According to DFT (PBEsol), Si_{As} (next to 2 Bi and 4 Sb) in monoclinic BiSbAs2 [Pm] (1 in 16) has an electronic DOS in a window of about ±0.4 eV centered on the Fermi energy of 0.222 states/eV per atom.
According to PET-OMat-S (machine-learned potential), V_{Ta}^{0} (next to 12 Fe and 4 Ta) in trigonal MgTa3Fe8 [P3m1] (36-atom cell, from the pure elements) has a ΔE_f of 3.08 eV.
At the MACE-MPA-0 (machine-learned potential) level, a (110) slab of tetragonal Ca2PtAu [P4/mmm] (5.0 Å film) shows a surface formation energy of 0.58 J/m2.
According to PET-OMat-S+D3(BJ) (machine-learned potential), CdI2-type silicon disulfide [P-3m1] has an atomic volume of 18.0 Å³ per atom. Experiment gives SiS2 (I-42d) a volume of 21.34 Å³/atom (diffraction).
According to PET-OMAD-S (machine-learned potential), V_{Te}^{0} (next to 3 Mg and 1 Zn) in trigonal MgBeZn2Te4 [P3m1] (32-atom cell, from the pure elements) has a ΔE_f of 2.75 eV.
At the HSE06 hybrid DFT level, Au substituting for Pb (site 7 of 7) in Pb7S4Se3 [Cm] (1 in 21) (remark: doubtful: it includes the strain energy of another functional's geometry) shows a substitution energy of 2.19 eV.
According to r2SCAN meta-GGA, a neutral Cu-on-In antisite in Cu2InO4 [I41/a] (28-atom cell) has a mean outward relaxation of the nearest neighbours around the defect of -0.006 Å and a maximum displacement of a host atom from its unrelaxed position of 0.197 Å.
At the optB88-vdW level, Bi substituting for Ta in L12 TaCo3 [Pm-3m] (1 in 8) (remark: doubtful: it includes the strain energy of another functional's geometry) shows a substitution energy of 4.25 eV.
According to DFT-LDA, a (110) slab of tetragonal TiRuRhZn [P4mm] (8.6 Å film) (remark: doubtful: it includes the strain energy of another functional's geometry) has a surface formation energy of 2.45 J/m2.
At the HSE03 level, a free-standing 2D crystal of rhombohedral V3CrSe8 [R-3m] (2 layers) (remark: doubtful: the cells may be in different spin or electronic states, so their differences needn't come from the stated change) shows an electronic DOS in a window of about ±0.2 eV centered on the Fermi energy of 0.197 states/eV per atom, a spin polarisation of the electronic states near the Fermi level of 46.70 % and a maximum site-projected spin moment of 2.934 Bohr magnetons.
According to r2SCAN meta-GGA, O_{N} in tetragonal CaNiCN [P4/nmm] (1 in 8) has an electronic DOS in a window of about ±0.4 eV centered on the Fermi energy of 0.297 states/eV per atom.
According to r2SCAN meta-GGA, the (110) surface of Y5ScCu4 [P4/mmm] (7.3 Å film) has a work function φ of 3.09 eV.
According to HSE06 hybrid DFT, a (100) slab of orthorhombic SrPtGa3 [Cmcm] (9.4 Å film) has a calculated band-gap energy of 0.00 eV.
At the r2SCAN meta-GGA level, Te substituting for Mg in geikielite (MgTiO3) [R-3] (1 in 8) shows a unit cell dimension a of 5.117 Å, a cell parameter along the c axis of 13.94 Å, an average bond length at the dopant site (6 nearest neighbors) of 2.146 Å and a relative variation of the volume per atom of 2.984 %.
At the r2SCAN meta-GGA level, the (010) surface of Sr2FeTaO6 [P21/c] (5.6 Å film) (remark: not the ground state) shows an electron affinity of 2.53 eV.
According to DFT (PBEsol), a neutral O interstitial in Hf2GaN [P63/mmc] (32-atom cell, from the pure elements) has a ΔE_f of -2.80 eV.